Calculated properties

1. trigonal Si2GeSn in P3m1: AM05 (remark: doubtful) D(E) averaged from about 0.2 eV below to about 0.2 eV above E_F 0.045 states/eV per atom
2. cubic W (tungsten) in Im-3m, substitutional hafnium impurity, 1 in 32: PBE (remark: doubtful: it includes the strain energy of another functional's geometry) substitution energy E_sub -0.2 eV
3. rhombohedral GaInO3(11-20) surface in R3c, 7.9 Å film: HSE06@PBE ionization energy 8.1 eV
4. orthorhombic Sn2NBr in Pmn21, sheet, 1 layer: revPBE+D3(BJ) electron affinity 4.9 eV
5. CuSe2 in Pa-3, (001) surface, 9.1 Å film: PBEsol ⟨d_NN⟩ 2.404 Å, geometric slab thickness excluding atomic radii 7.513 Å, minimum atomic pair distance r_min 2.368 Å
6. trigonal Al2GaP2As in P3m1, neutral missing gallium atom, 24-atom cell, from the pure elements: MACE-MPA-0 (machine-learned potential) defect formation energy 2.9 eV
7. zinc-blende indium phosphide in F-43m: mBJ calculated band-gap energy 1.4 eV; vs expt.: band gap 1.35 eV (sphalerite, at Γ)
8. rhombohedral Pb2SSe(11-20) surface in R-3m, 8.5 Å film: PBE electron affinity 3.3 eV
9. beta-Si3N4 in P63/m, (0001) surface, 4.4 Å film: HSE06@PBE electron affinity 4.2 eV; vs expt.: Si3N4 (amorphous): electron affinity 2.1 eV
10. TiWCu in P3m1, neutral W-on-Ti antisite, 27-atom cell: PBEsol D(E) averaged from about 0.4 eV below to about 0.4 eV above E_F 1.005 states/eV per atom
11. orthorhombic Ir2Co(100) surface in Immm, 6.7 Å film: PBEsol net magnetic moment μ 0.6 μ_B/atom
12. orthorhombic Fe2CoNi in Cmcm: PBE formation energy 0.0 eV/atom
13. hexagonal Ti3Pb in P63/mmc: PBEsol a 5.904 Å, unit cell dimension c 4.745 Å, density 8.135 g/cm^3, ⟨d_NN⟩ 2.879 Å, minimum atomic pair distance r_min 2.854 Å
14. rhombohedral Na2Li4InSb(10-10) surface in R-3m, 5.6 Å film: PBE (remark: doubtful: it includes the strain energy of another functional's geometry) surface energy per unit area 0.6 J m⁻²
15. HfZrSe4, neutral missing zirconium atom in a sheet, 24-atom cell: r2SCAN calculated widest gap in the density of states around E_F 0.944 eV, calculated HOMO-LUMO gap 0.000 eV
16. rhombohedral lanthanum aluminate: MACE-MPA-0 (machine-learned potential) volume per atom 11 A^3/atom; vs expt.: volume 11.05 Å³/atom (diffraction)
17. LaIrIn5 in P4/mmm, Ag substituting for Ir, 1 in 4: PBE D(E) averaged from about 0.4 eV below to about 0.4 eV above E_F 0.385 states/eV per atom
18. Hf2TiNbN4 in P2/m, Bi substituting for Hf (site 2 of 2), 1 in 8: PET-OMat-S (machine-learned potential) substitution energy E_sub 8.0 eV
19. rhombohedral CsCrS2 in R-3m: r2SCAN max. atomic spin moment m_s 2.884 μ_B
20. demicheleite-(I) (bismuth sulfoiodide): PBE+D3(BJ) a 8.454 Å, b 4.159 Å, unit cell dimension c 10.17 Å; vs expt.: a = 8.516, b = 4.176, c = 10.264 Å (powder, 300 K, synchrotron XRD, on the paper's own axes)
21. orthorhombic TaNbAsP in Imm2, arsenic-site tin, 20% Sn: r2SCAN D(E) averaged from about 0.4 eV below to about 0.4 eV above E_F 0.280 states/eV per atom
22. GeSb2Te4 in R3m, sheet, 2 layers: LAK calculated band-gap energy 0.0 eV
23. monoclinic TaNb3O10 in Cm: PBEsol volume per atom 14 A^3/atom
24. monoclinic Bi3SbTe6 in Cm: r2SCAN+D3(BJ) a 21.01 Å, b 4.364 Å, unit cell dimension c 7.567 Å, density 7.301 g/cm^3, ⟨d_NN⟩ 3.062 Å, conventional unit-cell parameter β 96.89 °
25. PtPdSi2 in Pmc21, Sn substituting for Si (next to 2 Pd, 4 Pt and 2 Si), under +2.4% of biaxial strain in the (010) plane (on the ordered crystal's own axes), 6.25% Sn: PBE a 3.642 Å, b 6.018 Å, unit cell dimension c 5.759 Å, avg. dopant–NN distance (8 neighbors) 2.785 Å, relative change in volume per atom 1.244 %
26. orthorhombic NbWTi2O8 in Immm: PBEsol lowest Γ-point phonon frequency excluding acoustic modes (imaginary reported as negative) -98.64 cm-1
27. rhombohedral Y2AlGaO6 in R-3: PBE density 5.659 g/cm^3, ⟨d_NN⟩ 1.983 Å, a 5.402 Å, unit cell dimension c 12.90 Å, average bond length from Al to its 6 closest atoms 1.911 Å, average bond length from Ga to its 6 closest atoms 1.994 Å
28. monoclinic Bi2InSbTe6 in Cm, sheet, 1 layer: PBE+D3(BJ) (remark: doubtful) electron affinity 4.7 eV
29. hexagonal WVS4 in P-6m2, sulfur-site bromine (next to 3 V), 6.25% Br: PBE+D3(BJ) D(E) averaged from about 0.4 eV below to about 0.4 eV above E_F 0.317 states/eV per atom, total magnetization of the cell 0.001 μ_B, max. atomic spin moment m_s 0.000 μ_B
30. W3GeSi5 in Fmm2, (010) surface, 20.7 Å film: r2SCAN (remark: doubtful: it includes the strain energy of another functional's geometry) surface energy per unit area 2.5 J m⁻²
31. rhombohedral InAl3O6 in R3: PBE+D3(BJ) effective mass of electrons 0.36 m_0
32. tetragonal BVS4 in I-4: PET-OMat-S (machine-learned potential) (remark: without LO-TO splitting) highest-frequency Γ mode without LO–TO splitting 565 cm-1